DFT results

Within revTPSS, Nb12ZnSb3 (Fm-3) is found to have a volume of 18 Å³/atom. orthorhombic Ge19 S22 (Amm2) was studied in r²SCAN+D4, where its volume equals 25 Å³/atom. Within Boltzmann equation in r²SCAN, orthorhombic O6 Sn2 Zr1 (Pmn21) is found to have a share of the lattice thermal conductivity that is tunnelling between modes at 300 K by the Boltzmann equation in r2SCAN of 4.00 %, a ratio of the best direction's lattice thermal conductivity to the worst's at 300 K by the Boltzmann equation in r2SCAN of 1.78, a lattice thermal conductivity in r2SCAN at 300 K in the worst direction of 18.9 W/(m K), a mean width of the phonons, as a share of their frequency, at 300 K by the Boltzmann equation in r2SCAN of 1.10 % and a mean lattice thermal conductivity at 300 K by the Boltzmann equation in r2SCAN of 24.84 W/(m K). orthorhombic La3 Ni4 P4 (Immm) was studied in DFT (r2SCAN), where its net magnetic moment equals 0.0 μB/atom. Within DFT (r2SCAN), orthorhombic phosphoryl nitride (PON) (P212121) is found to have a formation energy of -1.3 eV/atom. When PON (alloy, I-42d) is measured, the formation enthalpy is -371.7 kJ/mol (298 K, high-temperature solution calorimetry in sodium molybdate melt). cubic lithium tetraiodozincate (Li2ZnI4) (Fd-3m) was studied in DD-r²SCANH with spin-orbit coupling, where its excess of the least direct gap over the band gap by DD-r2SCANH equals 0.00 eV. rhombohedral tantalum(IV) carbide (TaC) (R-3m) was studied in DFT (r2SCAN), where its bulk modulus equals 324 GPa. In experiments on TaC (rock salt, Fm-3m), the bulk modulus is 283 GPa (single crystal, from measured single-crystal elastic constants). orthorhombic silicon(II) fluoride (SiF2) (Cmcm) was studied in an independent-particle absorption spectrum (r²SCAN, shifted to HSE06's gap), where its calculated height of the onset of absorption above the band gap equals 0.01 eV, its birefringence at 589 nm equals 0.842 and its refractive index at 589 nm equals 1.76. Within r²SCANh, cubic Cd1 In4 Mn1 O8 (F-43m) is found to have a formation energy of -1.8 eV/atom. CuPN2 (I-42d) was studied in DFT (r2SCAN), where its density equals 5.31 g/cm³ and its energy above competing phases equals 25 meV/atom. rhombohedral terbium orthoferrite (TbFeO3) (R3c) was studied in r²SCAN+U, for one domain at 0 K, where its size of the longitudinal piezoelectric coefficient d along c equals 23.9 pC/N. Within DFT (r2SCAN), MgBe3O4 (P-43m) is found to have a volume of 8 Å³/atom. Within hybrid DFT (HSE06), SrCeHf2O7 (Imma) is found to have a calculated band gap of 2.7 eV. Within Boltzmann equation in PET-MAD, on a structure that the potential relaxed and DFT didn't, cubic B1 Be30 Cu1 Se32 (P-43m) (temperature: 300) is found to have a mean lattice thermal conductivity at 300 K by the Boltzmann equation in a learned potential of 26.81 W/(m K), a lattice thermal conductivity in its best direction at 300 K by the Boltzmann equation in a learned potential of 26.81 W/(m K), a lattice thermal conductivity in its worst direction at 300 K by the Boltzmann equation in a learned potential of 26.81 W/(m K), a ratio of the best direction's lattice thermal conductivity to the worst's at 300 K by the Boltzmann equation in a learned potential of 1.00, a mean lattice thermal conductivity with one isotope of each element at 300 K by the Boltzmann equation in a learned potential of 33.70 W/(m K) and a mean width of the phonons, as a share of their frequency, at 300 K by the Boltzmann equation in a learned potential of 0.27 %. Within G₀W₀@PBEsol, tetragonal Co1 Fe2 Rh1 (P4/mmm) is found to have a lifetime of electrons at 2 eV by G0W0 from PBEsol of 2.0 fs, an inelastic mean free path of electrons at 2 eV by G0W0 from PBEsol of 1.4 nm, an inelastic mean free path of electrons at 5 eV by G0W0 from PBEsol of 1.1 nm, a lifetime of holes at 2 eV by G0W0 from PBEsol of 5.1 fs, an inelastic mean free path of holes at 2 eV by G0W0 from PBEsol of 0.9 nm and a ratio of majority to minority electrons' paths at 2 eV by G0W0 from PBEsol of 22.5. Within DFT (r2SCAN), trigonal As2 Ba1 Be2 (P-3m1) is found to have a volume of 21 Å³/atom. Within DFT (r2SCAN), PtS-type platinous oxide is found to have a net magnetic moment of 0.0 μB/atom. Within DFT (r2SCAN), tetragonal As2 Mg1 Ni4 (P42/mnm) is found to have a formation energy of -0.3 eV/atom. monoclinic O26 Sn4 Ti9 (C2/m) was studied in B3LYP, where its calculated least direct gap equals 4.06 eV, its calculated band gap with spin-orbit coupling equals 4.07 eV, its density equals 4.69 g/cm³ and its energy above competing phases equals 79 meV/atom. tetragonal Nb1 Si1 Te1 (P4/nmm) was studied in r²SCAN+rVV10, where its bulk modulus equals 60 GPa. Within phonons at Γ and the response to a field (r²SCAN+rVV10), orthorhombic S2 Se1 Sn3 (Pnma) (temperature: 900, bands: hse06, carriers: electrons, doping: 19) is found to have a static permittivity, as AMSET was given it of 28.6 and a polar phonon's effective energy of 28 meV. rhombohedral ordered CaSe0.5S0.5 (R-3m) was studied in DFT (r2SCAN), where its density equals 3.23 g/cm³, its energy above competing phases equals 8 meV/atom and its cohesive energy equals 4.80 eV/atom. Within r²SCAN+U, of the electrons alone, at long wavelengths, orthorhombic Cu2 O3 Ti1 (Pmmn) is found to have a birefringence of 0.209 and a refractive index of 2.434. tetragonal Mg2 Si2 Y1(112) (P4/mmm) was studied in DFT (r2SCAN), where its surface energy equals 1.1 J/m2.